DFT results

compound	symmetry	case	theory	remark	result	experimental value
double perovskite strontium magnesium tungstate	I4/m, tetragonal	biaxially strained by -3% in the (001) plane, cell otherwise fixed	r²SCAN	-	E_strain 24.86 meV atom⁻¹; mean biaxial stress (tension positive) -11.59 GPa	-
orthorhombic AlGaAs2	Pmc21, orthorhombic	-	GGA-PBEsol	-	atomic volume 22.8 Å^3/atom	-
rhombohedral Al3GaO6	R3, rhombohedral	-	HSE06@PBE	-	calculated min. direct gap 6.710 eV	Al3GaO6 (alloy, R-3c): band gap = 7.88 eV (film, XPS energy-loss onset)
tetragonal HgMgI4	P-4m2, tetragonal	-	PBE+D3(BJ)	-	density ρ 5.075 g/cm3; mean nearest-neighbour (NN) spacing 2.793 Å; c-axis lattice parameter 12.61 Å; mean distance d_avg of the 2 nearest atoms from the I site 2.793 Å	-
trigonal Hg3S2Se	P3m1, trigonal	-	MACE-MPA-0 (machine-learned potential)	without LO-TO splitting	maximum zone-center phonon frequency (no LO-TO splitting) 252 cm^-1	-
trigonal YLuO3	P3m1, trigonal	ε_[11-20] = +0.5%, uniaxial	GGA-PBEsol	-	E_strain 0.069 meV atom⁻¹; applied uniaxial stress (σ > 0 for tension) 0.351 GPa	-
Bi2RuFeO6	C2/m	at 1.5 GPa	AM05	-	density of states within about 0.2 eV of the Fermi energy 0.610 states/eV per atom; spin polarisation near the Fermi level -31.39 %; maximum local spin moment 3.092 Bohr magnetons	-
monoclinic TiLa2CaO6	P21/c, monoclinic	-	MACE-MPA-0 (machine-learned potential)	-	minimum optical phonon frequency ω_min at the Γ point (imaginary modes negative) 73.73 cm^-1	-